Q: What does r²SCAN+rVV10 give for a (001) slab of BaAs2P (C2/m, No. 12)?
A: The surface energy is 0.75 J/m².

Task: estimate the r2SCAN meta-GGA result for Li2InO2F (Pmmn) (no spin).
Answer: calculated band gap 3.39 eV

Task: estimate the r²SCAN+D4 result for Ge3Te4 (R-3m, No. 166).
Answer: density 6.30 g/cm³, energy above competing phases 35 meV/atom and states at Fermi level 0.62 per eV per atom

Task: estimate the r²SCAN+rVV10 result for ordered AgI1.5Br0.5 (P-1, No. 2).
Answer: energy of formation -0.22 eV per atom

Q: What does G0W0 from HSE06 with spin-orbit coupling give for Ga2GeTe (I-42d, No. 122)?
A: The inversion energy by G0W0 (negative if inverted) is 1.21 eV and the margin of the class by G0W0 is 1.21 eV.

Task: estimate the r2SCAN meta-GGA result for BaCaPt8B2 (P6/mmm, No. 191).
Answer: energy of formation -0.72 eV per atom

Q: What does r²SCAN+rVV10 give for Ga2AlAsS3 (Cm, No. 8)?
A: The energy of formation is -0.81 eV per atom.

Task: estimate the r²SCAN+U result for Sm2MnTiO6 (P21/c, No. 14).
Answer: bulk modulus 173 GPa

Task: estimate the r2SCAN meta-GGA result for Sc3Se2S2 (C2/m, No. 12).
Answer: energy of formation -2.10 eV per atom

Q: What does r2SCAN meta-GGA give for NaSrVO4 (Cmcm, No. 63)?
A: The volume is 15.3 Å³ per atom.

Task: estimate the Boltzmann equation in r²SCAN result for CaCu2Zn9 (I41/amd, No. 141) (temperature: 300).
Answer: mean width of the phonons, as a share of their frequency, at 300 K by the Boltzmann equation in r2SCAN 2.90 % and share of the lattice thermal conductivity that is tunnelling between modes at 300 K by the Boltzmann equation in r2SCAN 23.00 %

Q: What does r2SCAN meta-GGA give for Au2ZnGa2 (P63/mmc, No. 194)?
A: The energy of formation is -0.19 eV per atom.

Q: What does DFT (PBEsol) give for NdFeSi (P4/nmm, No. 129)?
A: The volume is 18.4 Å³ per atom.

Q: What does HSE06 hybrid DFT give for protoenstatite (magnesium metasilicate)?
A: The calculated band gap is 6.63 eV.
Experimentally, MgSiO3 (enstatite, Pbca) has a band gap of 8.8 eV (300 K, normal-incidence specular reflectance).

Q: What does r²SCAN+rVV10 give for the (021) surface of Al4CO4 (Cmc21) (remark: may be polar)?
A: The surface energy is 2.03 J/m².

Q: What does r2SCAN meta-GGA give for Tl4GeS4 (Cc, No. 9)?
A: The density is 6.55 g/cm³, the energy above competing phases is -26 meV/atom and the cohesive energy is 3.18 eV/atom.
As measured, Tl4GeS4 (monoclinic) has a density of 6.84 g/cm³ (X-ray density).

Task: estimate the r2SCAN meta-GGA result for BaCo5As3 (Cmcm, No. 63).
Answer: energy of formation -0.30 eV per atom

Task: estimate the r2SCAN meta-GGA result for PrCrO4 (praseodymium chromate(V)) (I41/amd, No. 141) (remark: 4f levels left out).
Answer: calculated band gap 0.21 eV

Q: What does r2SCAN meta-GGA give for Tl2WCl6 (I4/mmm)?
A: The bulk modulus is 19 GPa.

Q: What does PBEsol+DMFT at 600 K with a fixed double counting, paramagnetic give for V5Ge4 (Pnma)?
A: The paramagnet's gap by DMFT is 0.0 eV, the mass enhancement by DMFT is 1.60, the electronic heat capacity coefficient γ by DMFT, per formula unit is 38.8 mJ/(mol K²), the instantaneous local moment by DMFT is 2.121 μB and the lasting local moment by DMFT is 0.82 μB.

Q: What does r2SCAN meta-GGA give for ZrFe6Ge6 (P6/mmm, No. 191)?
A: The volume is 13.9 Å³ per atom.
Experimentally, it has a volume of 13.59 Å³/atom (diffraction).

Task: estimate the r²SCAN+U result for SnVO4 (I41md, No. 109).
Answer: bulk modulus 218 GPa

Q: What does DD-r²SCANH with spin-orbit coupling give for alpha-BaZn2As2?
A: The excess of the least direct gap over the band gap by DD-r2SCANH is 0.00 eV.

Q: What does r²SCAN+U give for Co3MnO8 (P63mc, No. 186)?
A: The energy of formation is -1.07 eV per atom.

Q: What does r2SCAN meta-GGA give for Mg2AsN3 (Cmc21)?
A: The shear modulus is 77 GPa and the Young's modulus is 196 GPa.

Q: What does DFT (PBEsol) give for rock-salt ScS (Fm-3m)?
A: The bulk modulus is 111 GPa.

Task: estimate the DFT (PBEsol) result for a (11-22) slab of Ca5Sb3 (P63/mcm, No. 193).
Answer: work function 3.13 eV

Q: What does r2SCAN meta-GGA give for Ti7Sn3H2 (Cmmm, No. 65)?
A: The volume is 15.3 Å³ per atom.

Task: estimate the r2SCAN meta-GGA result for Nb5N6 (P63/mcm).
Answer: energy of formation -1.28 eV per atom

Q: What does r²SCAN+DMFT at 600 K with a fixed double counting, paramagnetic give for Co2ZrAl (Fm-3m, No. 225)?
A: The paramagnet's gap by DMFT is 0.0 eV and the instantaneous local moment by DMFT is 1.407 μB.

Q: What does r²SCAN+U+rVV10 give for Y2Ga2SnGe2O12 (P-1, No. 2) (spin-restricted)?
A: The density is 5.15 g/cm³.

Q: What does revTPSS give for TiAsTe (Immm, No. 71)?
A: The net moment is 0.00 μB per atom.